hexagonal LaZnSi (P-6m2) by HSEsol → V/N 22.1 Å³ per atom
SbGaS3 (R3c) by DFT-PBEsol → V/N 21.6 Å³ per atom
hexagonal Ti3Ir2CoAl3 (P-62m) by DFT-r2SCAN → V/N 14.6 Å³ per atom
monoclinic PtAg2Cu3 (P2/m) by DFT-HSE06 → V/N 14.4 Å³ per atom
cubic Ca6SnO8 (Fm-3m), at 4.5 GPa by DFT-r2SCAN → V/N 14.0 Å³ per atom
cubic Ne (Pm-3n) by r²SCAN+D3(BJ) (remark: doubtful: two programs disagree under rVV10) → V/N 18.4 Å³ per atom
tetragonal TiHfGe (P4/nmm) by MS0 → V/N 17.9 Å³ per atom
orthorhombic Ti2CoRuPt2Al2 (C222) by HISS → V/N 14.0 Å³ per atom
Hg2Zn3Se4Te (R3m) by Stillinger-Weber (force field) → V/N 25.9 Å³ per atom
cubic AlTe (Fm-3m) by DFT-PBEsol → V/N 24.3 Å³ per atom
cubic TaCr2Mn (F-43m), (111)-plane biaxial strain: +2.4% by N12 → V/N 12.8 Å³ per atom
cubic PtGe (P213) by DFT-HSE06 → V/N 16.2 Å³ per atom [lab value: PtGe (Pnma): volume 16.08 Å³/atom (diffraction)]
La2PtCuN (P4/mmm) by DFT-PBEsol → V/N 19.4 Å³ per atom
trigonal BaAl2ZrO6 (P-3m1) by DFT-PBEsol → V/N 12.7 Å³ per atom
monoclinic InAl3Sb4 (Cm) by DFT-PBEsol → V/N 30.4 Å³ per atom
Sr2Rh2GeSi (P4mm) by PET-OMat-S (machine-learned potential) → V/N 24.9 Å³ per atom
tetragonal Sr2IrGaN (P4/mmm) by DFT-PBEsol → V/N 21.6 Å³ per atom
tetragonal Nb8Ag (I4/mmm), (001)-plane biaxial strain: -0.5% by DFT-r2SCAN → V/N 17.9 Å³ per atom
orthorhombic WMoGe4 (Cmmm) by SevenNet-0 (machine-learned potential) → V/N 15.5 Å³ per atom
tetragonal CdHgZn2Te4 (P-42m) by DFT-HSE06 → V/N 32.0 Å³ per atom
YScCu2 (P4/mmm) by DFT (LDA) → V/N 17.6 Å³ per atom
Na4RaP2 (R-3m), -3% uniaxial strain along [1-100] by PET-MAD-S 1.6+D3(BJ) (machine-learned potential) → V/N 25.2 Å³ per atom
rhombohedral Ni3AgAu2In6 (R-3) by DFT-HSE06 → V/N 19.9 Å³ per atom
monoclinic Cu4ZnAl (C2/m), (100)-plane biaxial strain: -1.5% by DFT-r2SCAN (remark: doubtful: it relaxed to a cell whose proportions differ from the given one's by over 8%) → V/N 12.1 Å³ per atom
rhombohedral CaHfO3 (R-3) by r²SCAN+D3(BJ) → V/N 13.4 Å³ per atom
hexagonal LaGaAl (P63/mmc) by DFT-PBEsol → V/N 23.8 Å³ per atom
hexagonal GaSn (P-6m2) by DFT-HSE06 (remark: doubtful: it relaxed to a cell whose proportions differ from the given one's by over 8%) → V/N 23.7 Å³ per atom
tetragonal CuRhAl2 (P4/mmm) by DFT-HSE06 → V/N 13.2 Å³ per atom
orthorhombic YScInN3 (Imm2), (001)-plane biaxial strain: -0.5% by DFT-r2SCAN → V/N 12.9 Å³ per atom
monoclinic SrSe2 (C2/c) by DFT-HSE06 → V/N 29.4 Å³ per atom
rhombohedral PdGaO2 (R-3m) by MACE-MPA-0 (machine-learned potential) → V/N 12.0 Å³ per atom
tetragonal Ga2MoWO8F2 (P-4m2) by DFT-r2SCAN → V/N 13.1 Å³ per atom